Simulation summary

The (100) face of Na4(BH4)3Br [P-42m] was studied in band alignment in G0W0 (on r2SCAN's bands), where its ionisation energy by G0W0 at the most stable face equals 9.10 eV and its electron affinity by G0W0 at the most stable face equals -0.16 eV. Within r2SCAN, the (130) surface of La3CuO [Cmcm] is found to have a surface energy of 0.77 J/m². Within r2SCAN, Nb4N5 [P-6m2] is found to have a bulk modulus of 316 GPa. Within r2SCAN, the (100) face of Zr2Ni2Sn [P4/mbm] (spin-unpolarized) is found to have a surface energy of 1.97 J/m². Sc2V3O6 [C2/m] was studied in HSE06, where its largest atomic moment equals 2.11 μB, its magnetisation equals 0.00 T and its lead of parallel spins over the best other order equals -244 meV per magnetic atom. Within r2SCAN, Rb2PdH4 [P4_2/mnm] is found to have a density of 3.17 g/cm³, an energy above competing phases of -33 meV/atom and a cohesive energy of 2.48 eV/atom. Within LDA against the same mixture, RaIrAl4 [Pmma] (compare: mixture) is found to have an energy in LDA above the mixture of its competing phases of 35 meV per atom. CaAl2C2 [P-3m1] was studied in evGW0 from r2SCAN, where its least direct gap by evGW0 equals 3.08 eV. Within r2SCAN+rVV10, YCd2AsSe2 [P-3m1] is found to have a net magnetic moment of 0.00 μB per atom. CaMn2Ga2C [P4/mmm] was studied in r2SCAN, where its density equals 5.46 g/cm³, its energy above competing phases equals 73 meV/atom, its cohesive energy equals 3.91 eV/atom and its states at Fermi level equals 0.33 per eV per atom. The (001) face of Ba5Hg3O [P4/nmm] was studied in r2SCAN+rVV10, where its work function equals 2.76 eV. Pd7Al12 [P3m1] was studied in r2SCAN, where its net magnetic moment equals 0.00 μB per atom. KNa5(C2O4)3 [P-1] was studied in HSE06, where its computed band gap equals 5.09 eV. Within r2SCAN, Sc5Zr2Ta3Os10 [C2/m] is found to have a formation energy of -0.60 eV per atom. Within r2SCAN+U, Ni7V16O48 [P-1] is found to have a volume of 11.0 Å³ per atom. Within r2SCAN+rVV10, a neutral Nb monovacancy (VNb) in Nb3Cl7 [Cmce] is found to have a change of the net moment by a vacancy of 0.99 μB. Within r2SCAN, Ti2Ge [P-62m] is found to have a formation energy of -0.67 eV per atom. The Na interstitial (Na_i) in BeGaSiBN4 [I-4] was studied in the study of a defect (r2SCAN, against HSE06's band edges, with one trapped carrier's self-interaction removed), where its defect's formation energy in mid-gap, under the growth that favours it equals 7.15 eV and its mid-gap cost of interstitial Na from its element equals 7.01 eV. Within r2SCAN+U, the (11-21) face of CuBe4AlO6 [P6_3/mmc] is found to have a surface energy of 1.68 J/m². Within r2SCAN, the (111) face of dinickel boride (Ni2B) [Fm-3m] (remark: on (111), C next to Ni, H to B and Ni) is found to have an energy of CH4's fragments side by side in r2SCAN of 1.09 eV. The (0001) surface of Ti2InB2 [P-6m2] was studied in r2SCAN, where its surface energy equals 1.83 J/m². iseite (Mn2Mo3O8) was studied in HSE06, where its volume equals 11.4 Å³ per atom. When it is measured, the volume is 11.50 Å³/atom (diffraction). Within PBEsol, Pt11Ge6 [Amm2] is found to have a net magnetic moment of 0.00 μB per atom. RbScSnO4 [Pm] was studied in r2SCAN, where its computed least direct gap equals 3.63 eV. Within r2SCAN, Hf3Os2Bi2 [I4/mmm] is found to have a formation energy of -0.50 eV per atom. Within LDA, Mg5Rh2Pd [Immm] is found to have a net magnetic moment of 0.00 μB per atom. scandium fluoride (ScF3) [Pnma] was studied in r2SCAN, where its net magnetic moment equals 0.00 μB per atom. Within HSE06, AlSiCN [Pmc2_1] is found to have a computed band gap of 3.55 eV. Within r2SCAN, NbSi [Pnma] is found to have a formation energy of -0.59 eV per atom. Within HSE06, ZnAl2As2Te [Cmc2_1] is found to have a computed least direct gap of 2.34 eV. Within HSE06, ordered BaSn0.5Ge0.5O3 [Fm-3m] is found to have a computed band gap of 1.79 eV. Within r2SCAN, a neutral N monovacancy (VN) in Th7ZrN8H8 [F-43m] is found to have a change of the net moment by a vacancy of 1 μB.